Computed values

Within r²SCAN, CaScP (space group P4/nmm) (remark: doubtful) is found to have a phonon contribution to the basal-plane electrical resistivity at 300 K of 76.90 micro-ohm cm, a c-axis ρ_e-ph at 300 K of 136.2 micro-ohm cm, a total EPC strength λ of 0.278 and a mean free path l_e of conduction electrons at 300 K of 5.659 nm.
Within r²SCAN, GaPO4 (space group C2221) is found to have a V/N of 14 Å³/atom. Experiment gives GaPO4 (C2221) a volume of 13.89 Å³/atom (diffraction).
Within PBEsol, ordered CdSe0.8Te0.2 (space group I4/mmm, No. 139) (remark: without LO-TO splitting) is found to have a highest-frequency Γ mode without LO–TO splitting of 161 cm⁻¹.
Within HSE06, NbPt2 (space group Immm) (-0.8% biaxial strain in the (001) plane) is found to have a calculated VBM–CBM gap of 0.0 eV.
ZrTe (space group P4/nmm) (-1.2% biaxial strain in the (001) plane) was studied in LDA, where its lowest optical phonon frequency at Γ (imaginary shown as negative) equals 73.05 cm⁻¹.
Within CAM-B3LYP, InAl2P2N (space group Imm2, No. 44) is found to have a calculated minimum direct energy gap of 4.604 eV.
calcium silver silicide (Ca3Ag2Si) (space group P4/mmm, No. 123) (on the lattice of Ca3Ag2Ga) was studied in r²SCAN, where its ρ_0 × λ (∥ c) equals 27.52 10⁻¹⁶ Ω m².
Within SevenNet-0 (machine-learned potential), BeO2 (space group Pa-3) is found to have a V/N of 7 Å³/atom.
Na2TlGaSe6 (space group Cm) was studied in PET-OMat-S (machine-learned potential), where its lowest optical phonon frequency at Γ (imaginary shown as negative) equals 16.18 cm⁻¹.
magnesium cadmium zinc telluride (Mg6CdZnTe8) (space group P4/mmm, No. 123) was studied in HSE06, where its calculated VBM–CBM gap equals 0.0 eV.
Within HSE06, ZrTaAl4 (space group F-43m) is found to have a calculated VBM–CBM gap of 0.0 eV.
Rh (space group P63/mmc, No. 194) (+2% biaxial strain in the (0001) plane, other dimensions held) was studied in r²SCAN, where its room-temperature resistivity equals 10 micro-ohm cm. Measurements on unstrained Rh (Fm-3m) find a resistivity of 4.5 μΩ cm (273 to 373 K).
gallium aluminum phosphide (Ga2AlP3) (space group P3m1, No. 156) was studied in DSH, where its calculated VBM–CBM gap equals 2.4 eV.
Within r²SCAN, Li2AgSn (space group F-43m) is found to have an enthalpy of formation of -0.4 eV per atom.
Within PBEsol, Co4Ni4AsP3 (space group I4mm, No. 107) is found to have a V/N of 11 Å³/atom.
Within PBEsol, 1T-PdSe2 (space group P-3m1, No. 164) (at 10 GPa) (remark: without LO-TO splitting) is found to have a highest-frequency Γ mode without LO–TO splitting of 247 cm⁻¹. Experiment gives PdSe2 (orthorhombic puckered pentagonal layered, Pbca) at ambient pressure a highest zone-centre phonon of 271.5 cm⁻¹ (300 K, Raman).
Within r²SCAN, MnAu7 intermetallic (space group I4/mmm, No. 139) is found to have an enthalpy of formation of -0.1 eV per atom.
titanium hafnium nitride (Ti5HfN6) (space group P-3m1, No. 164) was studied in HSE06, where its enthalpy of formation equals -1.8 eV per atom.
NaZnTeH (space group R-3m, No. 166) was studied in PBEsol, where its compression modulus equals 28 GPa.
Within r²SCAN+rVV10, Ge3S5Te (space group P31m, No. 157) is found to have a lowest optical phonon frequency at Γ (imaginary shown as negative) of 90.44 cm⁻¹.
Within HSE06, roquesite (CuInS2) (-3% biaxial strain in the (001) plane) is found to have a calculated minimum direct energy gap of 1.191 eV. Measurements on unstrained CuInS2 (I-42d) find a band gap of 1.5 eV (optical absorption and thermoreflectance).
Within MN12-SX, mercury telluride (HgTe) (space group F-43m, No. 216) (-4.5% biaxial strain in the (001) plane, other dimensions held) is found to have a calculated VBM–CBM gap of 0.0 eV. Experiment gives unstrained HgTe (F-43m) a band gap of 0.0 eV (300 K).
Within r²SCAN, InAl5AsSb5 (space group P3m1, No. 156) (at 3 GPa) (remark: without LO-TO splitting) is found to have a highest-frequency Γ mode without LO–TO splitting of 379 cm⁻¹.
EuAg2Zn2 (space group I4/mmm) was studied in LDA+U+SOC, where its net magnetization equals 1.4 Bohr magnetons per atom.
ordered W0.5Mo0.5Pt (space group Pmmm, No. 47) was studied in optPBE-vdW, where its calculated VBM–CBM gap equals 0.0 eV.
Se4O9 (space group R-3) (-2% biaxial strain in the (0001) plane) was studied in MACE-MPA-0+D3(BJ) (machine-learned potential) (remark: without LO-TO splitting), where its highest-frequency Γ mode without LO–TO splitting equals 725 cm⁻¹.
Ge3S4Se2 (space group P3m1, No. 156) was studied in HSE06+D3(BJ), where its enthalpy of formation equals -0.3 eV per atom.
Within HSE06, Y3Ag2Ga intermetallic (space group P4/mmm, No. 123) is found to have an enthalpy of formation of -0.5 eV per atom.
Within PET-OMat-S+D3(BJ) (machine-learned potential), PtSeSO8 (space group Cm) (+1.6% biaxial strain in the (010) plane) is found to have a lowest optical phonon frequency at Γ (imaginary shown as negative) of 47.09 cm⁻¹.
Ti4CAs2N (space group P-3m1, No. 164) was studied in r²SCAN, where its average DOS within approximately ±0.2 eV of the Fermi level equals 0.480 states/eV per atom.
Within r²SCAN, magnesium aluminum oxide (Mg2Al2O5) (space group Ima2, No. 46) is found to have a theoretical density of 3.485 g/cm^3, a mean NN distance of 1.833 angstrom, a lattice parameter along the a axis of 13.15 angstrom, a unit-cell parameter b of 5.154 angstrom, a unit-cell parameter c of 5.132 angstrom and an average distance from the Mg site to its 7 nearest neighbors of 2.254 angstrom.
BaCaAg2AsP (space group C2/m, No. 12) was studied in HSE06, where its calculated minimum direct energy gap equals 0.635 eV.